Simulation summary

When Rh3W (P63/mmc) is measured, a = 5.453, c = 4.35 Å (ε', D019 Ni3Sn-type). Within r2SCAN, Rh3W (No. 194) is found to have a unit-cell parameter a of 5.4669 Å and a unit-cell parameter c of 4.3412 Å.
Within PBEsol, sphalerite-type GaN with Zn and Mo occupying 12.5% and 4.17% of the cation sublattice, respectively (unstressed, disorder represented by a single Ga40Zn6Mo2N48 quasirandom cell) (remark: not checked against measurements) is found to have an a lattice parameter of 4.523 Å.
perovskite SrTiO3 with 1 Zn and 2 Nb both substituting for Ti per 4 formula units (zero-stress geometry in P1, lowest-energy atomic arrangement found, axes chosen so that apc ≤ bpc ≤ cpc) was studied in PBEsol (remark: not checked against measurements), where its unit cell parameter a equals 3.955 Å, its lattice constant b equals 3.968 Å, its unit cell parameter c equals 3.978 Å, its V per formula unit equals 62.41 Å3, its average bond angle at the anions bridging octahedra equals 163.1 ° and its max. cell-angle deviation from 90° equals 0.1 °.
(Ca, Zr)-codoped w-AlN with Ca on 8.33% and Zr on 8.33% of cation sites (unstressed, disorder represented by a single Al40Ca4Zr4N48 quasirandom cell) was studied in LDA (remark: not checked against measurements), where its a lattice parameter equals 3.189 Å and its c lattice parameter equals 5.003 Å.
the polar Pca2₁ phase of HfO2 with 6.25 cat.% La and compensating vacancies on 1.56% of O sites ((111) film, in-plane biaxial strain -2%, a single quasi-random Hf30La2O63 configuration) was studied in r2SCAN+rVV10 (remark: not checked against measurements), where its a lattice parameter equals 5.216 Å, its b equals 5.009 Å and its c lattice parameter equals 5.068 Å.
polar Pca2₁ Hf0.5Zr0.5O2 with anion-site N at 9.38% and charge-compensating O vacancies at 4.69% of the O sites (unstressed, disorder represented by a single Hf16Zr16O55N6 quasirandom cell) was studied in PBEsol (remark: not checked against measurements; a more distorted form of the stress-free polar phase is lower), where its a lattice parameter equals 5.206 Å, its b equals 5.069 Å and its c lattice parameter equals 5.074 Å.
Within r2SCAN, polar orthorhombic (Pca21) HfO2 with La on 6.25% of the cation sites, compensating vacancies on 1.56% of the O sites and uncompensated vacancies on 1.56% of the O sites (stress-free, one quasi-random Hf30La2O62 cell) (remark: not checked against measurements) is found to have an a lattice parameter of 5.274 Å, a b of 5.050 Å and a c lattice parameter of 5.099 Å.
Within r2SCAN+rVV10, RP-phase Ba2TiO4 (stress-free, space group Cmcm, the ideal Ruddlesden-Popper cell's axes a ≤ b) (remark: functionals give different space groups) is found to have a unit cell parameter a of 4.000 Å, a lattice constant b of 4.000 Å, a unit cell parameter c of 13.275 Å and a V per formula unit of 106.21 Å3.
Within r2SCAN, planar-constrained hexagonal h-GaN with 8.33% of the cations replaced by Ca and 4.17% by Ta (unstressed, disorder represented by a single Ga42Ca4Ta2N48 quasirandom cell) (remark: not checked against measurements) is found to have an a lattice parameter of 3.376 Å and a c lattice parameter of 4.716 Å.
As measured, Hf2Au (I4/mmm) has a = 3.231, c = 11.606 Å (diffraction). Within r2SCAN, Hf2Au (I4/mmm) is found to have a unit-cell parameter a of 3.229 Å and a unit-cell parameter c of 11.678 Å.
Within RPBE, CdAu3 (No. 221) is found to have a unit-cell parameter a of 4.2468 Å.
Within PBEsol, perovskite-phase SrHfO3 with 2 lanthanum substituted for strontium and 1 strontium vacancy for every 8 formula units (min-energy config. found, stress = 0, SG Pm, axes apc ≤ bpc ≤ cpc) (remark: not checked against measurements) is found to have a unit cell parameter a of 4.052 Å, a lattice constant b of 4.053 Å, a unit cell parameter c of 4.079 Å, a V per formula unit of 66.99 Å3, an average bond angle at the anions bridging octahedra of 155.9 ° and a max. cell-angle deviation from 90° of 0.4 °.
Experiment gives InAu2Y (Fm-3m) a = 6.893 Å (Heusler type, 298 K, cubic cell doubled relative to CsCl cell). Heusler InAu2Y was studied in RPBE, where its unit-cell parameter a equals 7.080 Å.
wurtzite GaN with zirconium substituted on 18.8% of cation sites and a compensating cation-vacancy concentration of 6.25% of cation sites (unstressed, disorder represented by a single Ga36Zr9N48 quasirandom cell) was studied in r2SCAN+rVV10 (remark: not checked against measurements), where its a lattice parameter equals 3.271 Å and its c lattice parameter equals 5.176 Å.
Within r2SCAN, Si-alloyed polar Pca2₁ HfO2 with Si on 6.25% of cation sites ((001) film, in-plane biaxial strain -3%, a single quasi-random Hf30Si2O64 configuration) (remark: not checked against measurements) is found to have an a lattice parameter of 5.139 Å, a b of 4.847 Å and a c lattice parameter of 5.145 Å.
h-BN-like Al0.75Sc0.25N with 16.7% Y substitution on the cation sublattice, layers constrained to be planar (epitaxially strained to the (0001) plane of the wurtzite phase at -2% biaxial strain, single Al28Sc12Y8N48 SQS) was studied in PBEsol (remark: not checked against measurements), where its a lattice parameter equals 3.291 Å and its c lattice parameter equals 4.638 Å.
the polar Pca2₁ phase of ZrO2 with 3.12 cat.% Ba and compensating vacancies on 1.56% of O sites ((001) film, in-plane biaxial strain -1%, a single quasi-random Zr31BaO63 configuration) was studied in LDA (remark: not checked against measurements), where its a lattice parameter equals 5.180 Å, its b equals 4.967 Å and its c lattice parameter equals 5.092 Å.
Within r2SCAN+rVV10, (Mg, Ti)-codoped w-AlN with Mg on 16.7% and Ti on 16.7% of cation sites ((0001) film, in-plane biaxial strain 0%, a single quasi-random Al32Mg8Ti8N48 configuration) (remark: not checked against measurements) is found to have an a lattice parameter of 3.186 Å and a c lattice parameter of 5.005 Å.
perovskite-phase SrTiO3 with 2 neodymium substituted for strontium and 1 strontium vacancy for every 4 formula units (lowest-energy configuration found, zero stress, space group Cm, pseudocubic axes with a ≤ b ≤ c) was studied in LDA (remark: not checked against measurements), where its unit cell parameter a equals 3.782 Å, its lattice constant b equals 3.830 Å, its unit cell parameter c equals 3.836 Å, its V per formula unit equals 55.57 Å3, its average bond angle at the anions bridging octahedra equals 162.0 ° and its max. cell-angle deviation from 90° equals 0.1 °.
Mg-doped rutile TiO2 with 1 Mg replacing Ti and 1 O vacancy per 16 formula units (most stable ordering identified (Cm), optimized at zero stress, undistorted rutile axes labeled so that a ≤ b) was studied in r2SCAN+rVV10 (remark: not checked against measurements), where its unit cell parameter a equals 4.592 Å, its lattice constant b equals 4.592 Å, its unit cell parameter c equals 2.962 Å, its V per formula unit equals 31.22 Å3 and its max. cell-angle deviation from 90° equals 0.8 °.
Within r2SCAN+rVV10, wurtzite AlN with Mg on 8.33% of the cation sites and Ti on 8.33% of the cation sites ((0001) film at -2% biaxial strain, one quasi-random Al40Mg4Ti4N48 cell) (remark: not checked against measurements) is found to have an a lattice parameter of 3.084 Å and a c lattice parameter of 5.049 Å.
Within r2SCAN+rVV10, rock salt AlN with Zn on 12.5% of the cation sites and compensating vacancies on 4.17% of the N sites (stress-free, one quasi-random Al42Zn6N46 cell) (remark: not checked against measurements) is found to have an a lattice parameter of 4.076 Å.
Within LDA, cubic rocksalt (B1) AlN with 4.17% lanthanum substitution on the cation sublattice (unstressed, disorder represented by a single Al46La2N48 quasirandom cell) (remark: not checked against measurements) is found to have an a lattice parameter of 4.089 Å.
Within r2SCAN+rVV10, h-BN-like GaN with 25% Sc substitution on the cation sublattice, layers constrained to be planar (epitaxially strained to the (0001) plane of the wurtzite phase at -1% biaxial strain, single Ga36Sc12N48 SQS) (remark: not checked against measurements) is found to have an a lattice parameter of 3.234 Å and a c lattice parameter of 4.993 Å.